DFT-PBEsol run on NiRu (Pm-3m, #221) finished: density ρ = 11.13 g/cm3, average nearest-neighbor distance = 2.492 angstrom, a-axis lattice constant = 2.878 angstrom, ⟨dNN⟩ (Ru site, 8-fold coordination) = 2.492 angstrom
vdW-DF-C09 run on Ru4Rh2CoCuAl8 (Cmmm, #65) finished: atomic volume = 13 Å³/atom
PET-OMAD-S (machine-learned potential) run on Mo3Ag (Pm-3n, #223) finished: wavenumber of the lowest-lying optical phonon at the Brillouin zone centre (negative if imaginary) = 91.86 cm^-1
DFT-PBE run on W4GaSe8 (F-43m, #216) (remark: doubtful) finished: D(E) averaged from about 0.4 eV below to about 0.4 eV above EF = 0.383 states/eV per atom
DFT-PBEsol run on In2GaAlS6 (Cm) finished: atomic volume = 22 Å³/atom
MACE-MPA-0 (machine-learned potential) run on ordered Ba0.5Sr0.5RuO3 (Imm2, #44), +1.6% biaxial strain in the (001) plane finished: atomic volume = 13 Å³/atom
PET-MAD-S 1.6 (machine-learned potential) run on ordered LiBa0.5Sr0.5H3 (P4/mmm, #123) finished: bulk modulus B = 37 GPa
DFT-PBE run on VW2Ge3Si3 (Cm, #8) finished: D(E) averaged from about 0.2 eV below to about 0.2 eV above EF = 0.328 states/eV per atom
DFT-r2SCAN run on Nb3WO8 (Cmmm), at 9 GPa finished: largest W–ligand distance in the first coordination shell = 2.017 angstrom, relative volume variation = -3.187 %
DFT-PBE run on RhAl (P3m1, #156) finished: elastic tensor component C13 = 79.42 GPa, elastic tensor component C33 = 327.5 GPa, elastic tensor component C44 = 33.66 GPa, νH = 0.322, longitudinal sound speed in the polycrystalline material = 5.497 km s⁻¹, polycrystalline shear wave velocity = 2.815 km s⁻¹
DFT-PBE run on Ti4Ni3P8 (P-4m2, #115) finished: a-axis lattice constant = 3.479 angstrom, lattice parameter c = 16.89 angstrom, density ρ = 4.999 g/cm3, average nearest-neighbor distance = 2.382 angstrom
rev-vdW-DF2 run on GaBNSb (Pmm2, #25), at 6 GPa finished: largest Sb–ligand distance in the first coordination shell = 2.670 angstrom, relative volume variation = -12.03 %
DFT-r2SCAN run on YCd3 (Fm-3m, #225), at 1 GPa finished: atomic volume = 22 Å³/atom; vs experiment: YCd3 (Fm-3m) at ambient pressure: volume 25.45 Å³/atom (diffraction)
DFT-PBEsol run on BaGa5 (P6/mmm, #191) finished: D(E) averaged from about 0.2 eV below to about 0.2 eV above EF = 0.469 states/eV per atom
MACE-MPA-0 (machine-learned potential) run on Ti2N2O (Cmc2_1, #36) finished: bulk modulus B = 69 GPa
optB86b-vdW run on In3GaAs4 (Cm) finished: atomic volume = 27 Å³/atom
GFN1-xTB (tight binding) run on ordered AlP0.5As0.5 (R3m, #160) finished: elastic tensor component C44 = 29.42 GPa, νH = 0.290, Vickers hardness HV from an empirical formula = 5.072 GPa, longitudinal sound speed in the polycrystalline material = 6.056 km s⁻¹, polycrystalline shear wave velocity = 3.295 km s⁻¹, Debye characteristic temperature from elastic data = 393.8 K
DFT-PBEsol run on HfW2CN2 (P3m1, #156), at 12 GPa finished: D(E) averaged from about 0.2 eV below to about 0.2 eV above EF = 0.414 states/eV per atom
DFT-PBEsol run on MgZn2O3 (C2/m, #12), +1.6% uniaxial strain along [100] finished: atomic volume = 10 Å³/atom
MACE-MPA-0 (machine-learned potential) run on ordered In0.5Al0.5N (Pna2_1, #33), +1% uniaxial strain along [010] finished: atomic volume = 13 Å³/atom
SevenNet-l3i5 (machine-learned potential) run on TiMo (Cmmm, #65), -0.8% uniaxial strain along [010] finished: strain-induced change in total energy = 0.422 meV/atom, stress along the uniaxial loading direction (positive for tension) = -1.048 GPa
DFT-PBEsol run on ordered In0.8Ga0.2P0.8As0.2 (Cm, #8), -2% biaxial strain in the (001) plane finished: mh* (harmonic average over directions) = 0.308 mₑ, strain-induced change in total energy = 6.536 meV/atom, average in-plane stress (tensile positive) = -2.129 GPa
TPSS run on In2PAs (P3m1), +3% biaxial strain in the (0001) plane, other dimensions held (remark: doubtful: the gap is so narrow that the bands may be crossed or inverted) finished: calculated electronic band gap = 0.0 eV
DFT-PBEsol run on HgGeBr6, 2D sheet finished: CBM depth below vacuum = 5.3 eV
DFT (LDA) run on ordered CaMg1.75Zn0.25 (Amm2, #38), -1% biaxial strain in the (001) plane finished: D(E) averaged from about 0.4 eV below to about 0.4 eV above EF = 0.640 states/eV per atom, average in-plane stress (tensile positive) = -0.843 GPa
BLYP run on ThPb (R-3m, #166) (remark: doubtful) finished: D(E) averaged from about 0.2 eV below to about 0.2 eV above EF = 0.943 states/eV per atom
DFT-PBE run on ordered ZnIn0.5Al1.5O4 (Cm, #8), -1% uniaxial strain along [100] finished: strain-induced change in total energy = 0.856 meV/atom, stress along the uniaxial loading direction (positive for tension) = -2.409 GPa
SevenNet-l3i5 (machine-learned potential) run on ScZrVMn (Pmmm, #47) (remark: not the ground state) finished: wavenumber of the lowest-lying optical phonon at the Brillouin zone centre (negative if imaginary) = 72.22 cm^-1
DFT-PBEsol run on ordered BaZr0.5Ti0.5O3 (P4/mmm, #123), -1.5% uniaxial strain along [110] finished: strain averaged over the two transverse directions = 0.378 %
vdW-DF2 run on TaS2 (R-3m, #166) finished: D(E) averaged from about 0.2 eV below to about 0.2 eV above EF = 0.642 states/eV per atom, average Fermi velocity = 4.310 10⁵ m/s
CHGNet 0.3.0 (machine-learned potential) run on Ti3VSi8 (C222, #21), +2% biaxial strain in the (001) plane finished: atomic volume = 14 Å³/atom
DFT-r2SCAN run on Au2CoSn (Fm-3m, #225) finished: D(E) averaged from about 0.2 eV below to about 0.2 eV above EF = 0.501 states/eV per atom, average Fermi velocity = 5.266 10⁵ m/s, degree of spin polarisation around EF = -49.91 %, highest spin magnetic moment among all atomic sites = 2.082 μ_B